CO2 in P42/mnm, at 0.5 GPa
functional: HSE06+D3
remark: without LO-TO splitting
highest zone-center phonon: 2433 cm⁻¹
observed: CO2 (alpha-CO2 (cubic), Pa-3): highest zone-centre phonon 2344 cm⁻¹ (film, 65 K, infrared transmission spectroscopy)

AgRh₆Cr in P4/mmm, #123
functional: PBEsol+SOC
density of states within about 0.2 eV of the Fermi level: 1.061 states/eV per atom
largest spin moment on one atom: 0.868 μB
largest orbital moment on one atom, in size: 0.011 μB

tetragonal strontium nickel tungstate, uniaxial [001] strain of +2%, laterally clamped
functional: mBJ
magnetic moment: 0.20 μB per atom

Al₃Ni₂ in I4/mmm, #139
functional: TPSS
theoretical band gap: 0.00 eV

Hg3Sn3S2Te4 in P4mm
functional: LDA
volume: 26.3 Å³ per atom

Ge₄Si₇C in P3m1, #156, +1.5% (0001) biaxial strain
functional: r²SCAN
energy relative to the unstrained cell: 5.685 meV/atom
mean in-plane stress, positive in tension: 3.066 GPa

Ca2Ge4Se3S3 in P2/m
functional: r²SCAN
lowest optical phonon at the zone centre (negative if imaginary): -101.7 cm⁻¹

Lu₂CN₂O₂ in P-3m1, #164
functional: MACE-MPA-0 (machine-learned potential)
volume: 13.2 Å³ per atom

Cu₂CeLaGe₂ in P-6m2, #187, in the unit cell of LaCeCu₂Si₂
functional: r²SCAN
theoretical band gap: 0.00 eV

Ag₆Ni in R-3m, #166
functional: r²SCAN
volume: 16.4 Å³ per atom

AuZnTa₆ in P4/mmm, #123
functional: PET-OMAD-S (machine-learned potential)
bulk modulus: 180 GPa

6H-zinc sulfide, -1% (10-10) biaxial strain
functional: HSE06
theoretical smallest direct gap: 3.365 eV
energy relative to the unstrained cell: 2.024 meV/atom
mean in-plane stress, positive in tension: -1.373 GPa
observed: unstrained ZnS (6H, P63mc): band gap 3.84 eV

strontium orthostannate (Sr₂SnO₄) in P4₂/ncm, #138, -0.5% axial strain in the [001] direction
functional: r²SCAN
volume: 14.9 Å³ per atom

HgSn₄SeTe₄ in I4mm, #107
functional: PET-OMAD-S (machine-learned potential)
remark: without LO-TO splitting
highest zone-center phonon: 126 cm⁻¹

Ga₂Sc₃Na₃N₆ in P-6, #174, -0.8% (0001) biaxial strain
functional: SevenNet-l3i5 (machine-learned potential)
energy relative to the unstrained cell: 0.658 meV/atom
mean in-plane stress, positive in tension: -0.978 GPa

Zn₃AuCa in I4mm, #107
functional: vdW-DF3-opt2
density of states within about 0.2 eV of the Fermi level: 0.464 states/eV per atom

Ni2AuSn4 in R-3m
functional: r²SCAN
volume: 19.7 Å³ per atom

C₃H₅N₃O₈ in Cmc2₁, #36
functional: LDA
volume: 9.2 Å³ per atom
observed: volume 10.48 Å³/atom (293 K, diffraction)

CoCu11 in C2/m, +4.5% biaxial strain in the (010) plane
functional: SevenNet-0 (machine-learned potential)
energy relative to the unstrained cell: 26.61 meV/atom
mean in-plane stress, positive in tension: 8.023 GPa

VTaCu₆Te₈ in P-4m2, #115, +1% (110) biaxial strain
functional: MACE-MPA-0 (machine-learned potential)
energy relative to the unstrained cell: 0.995 meV/atom
mean in-plane stress, positive in tension: 0.585 GPa

niobium digermanide (NbGe₂) in I4/mmm, #139, -1.5% (001) biaxial strain
functional: LDA
density of states within about 0.2 eV of the Fermi level: 0.305 states/eV per atom
mean Fermi velocity: 6.862 10⁵ m/s

InCuAg in I4/mmm, #139
functional: WC
density of states within about 0.2 eV of the Fermi level: 0.407 states/eV per atom

SnCo₂Pt₅ in I4/mmm, #139
functional: MACE-MPA-0 (machine-learned potential)
volume: 15.2 Å³ per atom

Ru₅FeSi₄ in P4/mmm, #123
functional: r²SCAN+rVV10
remark: not the ground state; doubtful
density of states within about 0.2 eV of the Fermi level: 0.212 states/eV per atom

PbHgCu₂S₂Te₂ in Fmm2, #42, in the unit cell of Cu₂HgGeS₂Te₂
functional: SG4
density of states within about 0.2 eV of the Fermi level: 0.212 states/eV per atom

TiSc₄AsTe₂ in P2/m, #10
functional: HSE06
remark: not the ground state
lowest optical phonon at the zone centre (negative if imaginary): -109.6 cm⁻¹

WCa₂SeO₈ in P2/c, #13, +1.5% axial strain in the [100] direction
functional: HSE06
lattice constant a: 5.244 Å
lattice constant b: 11.49 Å
lattice constant c: 5.167 Å
density: 5.022 g/cm³
mean distance to the nearest neighbour: 1.836 Å
shortest distance from O to its first shell of neighbours: 1.647 Å

C₂₀H₁₄N₄ in P-1, #2, at a pressure of 6 GPa
functional: G0W0+BSE
refractive index at 589 nm with excitons: 2.233

Zr2S3Se, sheet
functional: HSEsol
electron affinity: 5.16 eV

NbMnFe in Imma
functional: LAK
density of states within about 0.2 eV of the Fermi level: 1.135 states/eV per atom

AlGa₂InAs₄ in P-42m, #111
functional: PBEsol
elastic Debye temperature: 310.8 K

Ge7Si4C3 in R3m
functional: r²SCAN
formation energy: 0.40 eV per atom